DFT results

## Li$_{2}$SbNbO$_{6}$ (R3, No. 146)
CHGNet 0.3.0 (machine-learned potential) results
mean atomic volume: 10.9 Å3/atom

## SbFeNi2O6 (R3), +2% biaxial strain in the (0001) plane
PET-OMat-S (machine-learned potential) results
mean atomic volume: 11.2 Å3/atom

## ZrTa2Nb3N6 (C2/m)
DFT-PBE results
remark: doubtful: the cell's symmetry or starting geometry may have kept it from a lower structure
mean atomic volume: 11.0 Å3/atom

## CuSn$_{3}$O$_{4}$ (Fmm2, No. 42)
rev-vdW-DF2 results
mean atomic volume: 17.4 Å3/atom

## CuGaW$_{2}$O$_{8}$ (P2, No. 3), -3% (001) biaxial strain
DFT-PBEsol results
mean atomic volume: 10.3 Å3/atom

## fcc metallic silver
DFT (r2SCAN) results
mean atomic volume: 17.4 Å3/atom
experimental value: volume = 16.87 Å³/atom (diffraction)

## ScInN$_{2}$ (P3m1, No. 156)
DFT-PBE results
mean atomic volume: 15.4 Å3/atom

## ferruccite (sodium borofluoride) (Cmcm, No. 63), -1% (001) biaxial strain
DFT (LDA) results
mean atomic volume: 10.4 Å3/atom
experimental value: unstrained NaBF4 (Cmcm): volume = 12.11 Å³/atom (diffraction)